Calculated properties

PBEsol+DMFT run on Fe1 W4 (space group I4/m), using the Cr4Fe cell parameters finished: max. long-lived d moment (PM state) = 0.626 Bohr magnetons, highest instantaneous on-site magnetic moment of the d electrons = 1.777 Bohr magnetons, effective mass enhancement = 1.487
DFT (LDA) run on gallium(II) sulfide (space group Pnnm), starting from orthorhombic Pnnm finished: theoretical minimum vertical band gap = 2.074 eV [observed: GaS (P63/mmc): smallest direct gap = 2.83 eV (single crystal, 298 K, peak position, possibly excitonic, reflection peak)]
DFT-PBEsol run on ordered Hf0.25Zr0.75P (space group P-6m2), P-6m2 configuration, 20% heteroatomic pairs finished: theoretical band gap Eg = 0.0 eV
DFT-PBEsol run on Ag2 Ir5 (space group I4/mmm), using the Ag2Cu5 cell parameters finished: electronic density of states near the Fermi level (within about 0.2 eV) = 0.746 states/eV per atom
DFT-r2SCAN run on Bi2 Cd2 Cs1 Rb1 (space group P4mm) finished: atomic volume = 38 Å³/atom
vdW-DF3-opt2 run on CaGeSe2 (space group Fd-3m) finished: theoretical band gap Eg = 1.8 eV
DFT (LDA) run on B4 Nb3 (space group Immm), under biaxial strain of +2% in the (100) plane finished: atomic volume = 10 Å³/atom [observed: unstrained B4 Nb3 (Immm): volume = 10.97 Å³/atom (diffraction)]
r2SCAN+D3(BJ) run on Bi2 S1 Se2 (space group C2/m), under 0.5 GPa pressure finished: atomic volume = 28 Å³/atom
PET-OMat-S (machine-learned potential) run on Mg2Pb5S5Se2 (space group Cm) finished: ΔHf = -0.7 eV atom⁻¹
DFT (LDA) run on carbonyl sulfide (space group R3m), under biaxial strain of +1% in the (10-10) plane (remark: doubtful) finished: orientationally averaged effective hole mass (harmonic average) = 3.000 m_0
MACE-MPA-0 (machine-learned potential) run on N2 Nb1 Zr1 (space group P-6m2) finished: atomic volume = 11 Å³/atom
PET-OMat-S (machine-learned potential) run on hafnium silicon selenide (space group P4/nmm), under biaxial strain of +1% in the (100) plane finished: minimum optical phonon frequency ω_min at the Γ point (imaginary modes negative) = 85.50 cm-1